Computed values

[phonons alone in r2SCAN, at 300 K] hexagonal Hf3GeC2 (space group P63/mmc, #194): electron mean free path λ at room temperature (r2SCAN) = 9.2 nm
[DFT-r2SCAN] tetragonal Rh2DySi2(1 0 3) surface (space group P4/nmm, #129): workfunction = 4.2 eV
[r2SCAN+rVV10] cubic CdIn2S4 (cadmium indium sulfide) (space group Fd-3m, #227): volume = 23 Å^3/atom; vs experiment: volume = 22.48 Å³/atom (diffraction)
[r2SCAN+rVV10] tetragonal Au3Pd(1 1 0) surface (space group I4/mmm, #139): workfunction = 5.0 eV
[DFT-r2SCAN] Y6CdIn5 (space group Immm): volume = 26 Å^3/atom
[DFT-r2SCAN] Ba2BiO4 (space group I4/mmm): formation enthalpy = -2.2 eV atom⁻¹
[r2SCAN, from the optical spectrum] CaCu5-type Cu5Y: Drude plasma energy ħω_p = 6.06 eV
[phonons alone in r2SCAN, at 300 K] YNiAl4 (space group Cmcm): electron mean free path λ at room temperature (r2SCAN) = 9.8 nm
[DFT-r2SCAN] triclinic VZn2BiO6 (space group P-1, #2): formation enthalpy = -1.9 eV atom⁻¹
[linear response in PBEsol] cubic Al3RuSc4 (space group Im-3m, #229): EPC constant λ = 0.99
[DFT-r2SCAN] hexagonal Hg2La(0001) surface (space group P6/mmm, #191): workfunction = 2.8 eV
[r2SCAN, with independent particles] tetragonal BiTi3Te (space group P4/nmm, #129), gap: HSE06, wavelength: 365, period: 100, width: 30, height: 150: index of refraction of the film at 365 nm = 2.73, imaginary part of the film's refractive index at 365 nm = 2.57
[r2SCAN+U] monoclinic Au2NiGeO4 (space group P2/m, #10) (remark: without scattering by spins): lattice thermal conductivity along the a axis at room temperature from the Boltzmann transport equation with r2SCAN+U = 14.72 W/(m K), r2SCAN+U phonon thermal conductivity in the b direction at room temperature from the Boltzmann transport equation = 18.87 W/(m K), r²SCAN+U Boltzmann transport lattice thermal conductivity κ_lat along [001] at room temperature = 22.94 W/(m K), phonon thermal conductivity κ_ph in the direction where it is highest, from the Boltzmann equation with r2SCAN+U at room temperature = 23.90 W/(m K), r2SCAN+U BTE mean phonon thermal conductivity at room temperature neglecting phonon-isotope scattering = 19.45 W/(m K)
[DFT-r2SCAN] monoclinic Ag2GeTeS2 (space group Cc, #9): mass per unit volume = 5.31 g/cm^3, ΔE vs. competing phases = 50 meV/atom, cohesive energy = 3.17 eV atom⁻¹
[r2SCAN+D4] α-As2Te3 (space group C2/m): elastic shear modulus = 17 GPa, Young's modulus (Y) = 41 GPa
[Boltzmann equation in r2SCAN+rVV10] tetragonal Th4CuSe3 (space group I4/mmm, #139): wave-like tunneling fraction of the lattice thermal conductivity at room temperature from the Boltzmann transport equation with r2SCAN = 0.60 %, mean phonon Γ/ω at room temperature (r2SCAN BTE) = 0.86 %